First-principles data

Measurements on CaGe3 (I4/mmm) find a band gap of 0 eV (a metal, no gap).
Task: estimate the vdW-DF3-opt1 result for CaGe3 (I4/mmm).
Answer: theoretical band gap Eg 0.00 eV

Task: estimate the HSE06 result for the point defect Br_Ru in Ba2LaRuO6 (P-1) (1-in-4 replacement) (remark: not the ground state).
Answer: theoretical largest energy gap near the Fermi level 1.444 eV, theoretical E_LUMO − E_HOMO 1.444 eV, total spin magnetic moment of the cell 9 μ_B and max. atomic spin moment ms 1.903 μ_B

Task: estimate the r²SCAN+D3(BJ) result for the (010) surface of SrYAgSTe2 (Cmcm) (21.4 Å film).
Answer: conduction band minimum below the vacuum level 2.27 eV

Q: What does DD-r²SCANH give for BaCuAsS4 (I-4)?
A: The theoretical largest energy gap near the Fermi level is 2.372 eV and the theoretical E_LUMO − E_HOMO is 2.372 eV.